r²SCAN gives UCu2Ge2 in I4/mmm a volume of 17.1 Å³/atom.
r²SCAN predicts that LuFeGa5 in P4/mmm has a volume of 16.8 Å³/atom.
r²SCAN gives ScWIr2B2 in P-62m a volume of 12.3 Å³/atom.
r²SCAN gives Pd3Pt in I4/mmm a volume of 15.0 Å³/atom.
r2SCAN+U predicts that LaMnO3 in Imma has a volume of 12.1 Å³/atom. In experiments on LaMnO3 (Pnma), the volume is 12.14 Å³/atom (diffraction).
r²SCAN predicts that YAuSb in P63/mmc has a volume of 24.6 Å³/atom.
r²SCAN gives Sr2CoScAsO3 in P4/nmm a volume of 15.8 Å³/atom.
r2SCAN+rVV10 gives TlY2O3Cl3 in P-3m1 a volume of 19.1 Å³/atom.
r2SCAN+rVV10 predicts that CuC2O4·2H2O in C2/m has a volume of 10.0 Å³/atom.
r2SCAN+U predicts that Rb2KMnF6 in I4/m has a volume of 17.3 Å³/atom.
r²SCAN predicts that U3GeN4 in P4/mmm has a volume of 15.6 Å³/atom.
r2SCAN+rVV10 gives CsCu2I3 in F-43m a volume of 36.6 Å³/atom. When CsCu2I3 (Cmcm) is measured, the volume is 34.94 Å³/atom (diffraction).